Calculated properties

According to DFT (PBEsol), Mg4SSe3 (Pm, no. 6) has a V/N of 25 Å³ per atom.
At the rev-vdW-DF2 level, rhombohedral graphite (C) (R-3m) (+2% biaxial strain in the (0001) plane) shows a V/N of 9 Å³ per atom. As measured, unstrained C (R-3m) has a volume of 8.74 Å³/atom (diffraction).
According to PET-OMat-S (machine-learned potential), CrHf3C2N2 (P4mm, no. 99) (under biaxial strain of -1% in the (001) plane) has a V/N of 11 Å³ per atom.
At the r2SCAN meta-GGA level, Nb3TaC3 (R3m, no. 160) (under biaxial strain of +1% in the (0001) plane) shows a V/N of 13 Å³ per atom.
At the DFT (PBE) level, Li2PbIn (Fm-3m) shows a V/N of 21 Å³ per atom.
According to PBE+U, spinel cadmium dichromium tetraoxide has a V/N of 12 Å³ per atom. In the lab, CdCr2O4 (Fd-3m) shows a volume of 11.34 Å³/atom (diffraction).
According to DFT-LDA, LiNa5Te6 (P-62m, no. 189) has a V/N of 29 Å³ per atom.
According to DFT (PBE), LiNa3S4 (P-6m2, no. 187) has a V/N of 21 Å³ per atom.